cubic Fe7InCN (F-43m) was studied in r²SCAN, where its ρ_calc equals 7.635 g/cc, its nearest-neighbor distance averaged over all atoms equals 2.093 Å, its unit-cell edge length a equals 7.734 Å, its N–neighbour distance averaged over the 6 closest atoms equals 1.932 Å and its C–neighbour distance averaged over the 6 closest atoms equals 1.935 Å. Hf5ZrMnZn5 (Imm2) was studied in r²SCAN, where its ρ_calc equals 10.84 g/cc, its nearest-neighbor distance averaged over all atoms equals 2.783 Å, its unit-cell edge length a equals 4.623 Å, its lattice parameter b equals 13.82 Å, its cell length c equals 6.546 Å and its Zr–neighbour distance averaged over the 14 closest atoms equals 3.020 Å. tetragonal Zn2CuGaS4 (I-42m) was studied in PBEsol, where its ρ_calc equals 4.339 g/cc, its nearest-neighbor distance averaged over all atoms equals 2.289 Å, its unit-cell edge length a equals 5.324 Å, its cell length c equals 10.59 Å and its Zn–neighbour distance averaged over the 4 closest atoms equals 2.319 Å. In experiments on it, a = 5.363, c = 10.587 Å (299 K, diffraction). Pb2ZrSnO6 (R3) was studied in HSE06, where its ρ_calc equals 8.514 g/cc, its nearest-neighbor distance averaged over all atoms equals 2.130 Å, its unit-cell edge length a equals 5.815 Å, its cell length c equals 14.39 Å, its Sn–neighbour distance averaged over the 6 closest atoms equals 2.068 Å and its Zr–neighbour distance averaged over the 6 closest atoms equals 2.096 Å. monoclinic Ba6Se4S (C2/m) was studied in r²SCAN, where its ρ_calc equals 4.512 g/cc, its nearest-neighbor distance averaged over all atoms equals 3.261 Å, its unit-cell edge length a equals 8.099 Å, its lattice parameter b equals 13.97 Å, its cell length c equals 8.098 Å and its angle between the a and c axes of the conventional cell equals 109.7 deg. Mg6CrWN8 (Cm) was studied in HSE06, where its ρ_calc equals 4.294 g/cc, its nearest-neighbor distance averaged over all atoms equals 1.896 Å, its unit-cell edge length a equals 9.232 Å, its lattice parameter b equals 7.058 Å, its cell length c equals 5.862 Å and its angle between the a and c axes of the conventional cell equals 91.33 deg. monoclinic Mo3W5N8 (C2/m) was studied in r²SCAN, where its ρ_calc equals 13.61 g/cc, its nearest-neighbor distance averaged over all atoms equals 2.155 Å, its unit-cell edge length a equals 23.54 Å, its lattice parameter b equals 2.842 Å, its cell length c equals 4.918 Å and its angle between the a and c axes of the conventional cell equals 102.0 deg. Hf6RuS (P-1) was studied in r²SCAN, where its ρ_calc equals 12.36 g/cc, its nearest-neighbor distance averaged over all atoms equals 2.475 Å, its unit-cell edge length a equals 5.161 Å, its lattice parameter b equals 5.858 Å, its cell length c equals 5.885 Å and its average Hf nearest-neighbor distance equals 2.472 Å. Within PBEsol, Fe10GaSn5 (Immm) is found to have a ρ_calc of 9.093 g/cc, a nearest-neighbor distance averaged over all atoms of 2.511 Å, a unit-cell edge length a of 6.390 Å, a lattice parameter b of 8.228 Å, a cell length c of 8.487 Å and a Ga–neighbour distance averaged over the 12 closest atoms of 2.691 Å. Within r²SCAN, monoclinic Zr4AsSe2S3 (C2/m) is found to have a ρ_calc of 5.203 g/cc, a nearest-neighbor distance averaged over all atoms of 2.604 Å, a unit-cell edge length a of 16.17 Å, a lattice parameter b of 3.736 Å, a cell length c of 7.514 Å and an angle between the a and c axes of the conventional cell of 102.6 deg. Within HSE06, monoclinic Na2CdSiSe3S (Cm) is found to have a ρ_calc of 4.029 g/cc, a nearest-neighbor distance averaged over all atoms of 2.446 Å, a unit-cell edge length a of 6.645 Å, a lattice parameter b of 10.74 Å, a cell length c of 6.151 Å and an angle between the a and c axes of the conventional cell of 121.3 deg. monoclinic Pb4STeSe2 (P2_1/m) was studied in HSE06, where its ρ_calc equals 7.975 g/cc, its nearest-neighbor distance averaged over all atoms equals 3.061 Å, its unit-cell edge length a equals 7.591 Å, its lattice parameter b equals 4.386 Å, its cell length c equals 14.55 Å and its angle between the a and c axes of the conventional cell equals 99.93 deg. hexagonal Cu7Ag (P-6m2) was studied in r²SCAN, where its ρ_calc equals 9.345 g/cc, its nearest-neighbor distance averaged over all atoms equals 2.546 Å, its unit-cell edge length a equals 5.196 Å, its cell length c equals 4.200 Å, its Ag–neighbour distance averaged over the 12 closest atoms equals 2.606 Å and its Cu–neighbour distance averaged over the 12 closest atoms equals 2.587 Å. monoclinic Pb2Si7Ge (Cm) was studied in r²SCAN, where its ρ_calc equals 4.809 g/cc, its nearest-neighbor distance averaged over all atoms equals 2.419 Å, its unit-cell edge length a equals 21.18 Å, its lattice parameter b equals 4.041 Å, its cell length c equals 5.726 Å and its angle between the a and c axes of the conventional cell equals 105.6 deg. La3RhIn4 (Im-3m) was studied in r²SCAN, where its ρ_calc equals 7.289 g/cc, its nearest-neighbor distance averaged over all atoms equals 3.308 Å, its unit-cell edge length a equals 7.640 Å, its Rh–neighbour distance averaged over the 8 closest atoms equals 3.308 Å and its La–neighbour distance averaged over the 8 closest atoms equals 3.308 Å. Within r²SCAN, trigonal BaMoWO6 (P312) is found to have a ρ_calc of 6.113 g/cc, a nearest-neighbor distance averaged over all atoms of 2.033 Å, a unit-cell edge length a of 5.367 Å, a cell length c of 5.588 Å, a W–neighbour distance averaged over the 6 closest atoms of 1.937 Å and a Mo–neighbour distance averaged over the 6 closest atoms of 2.017 Å.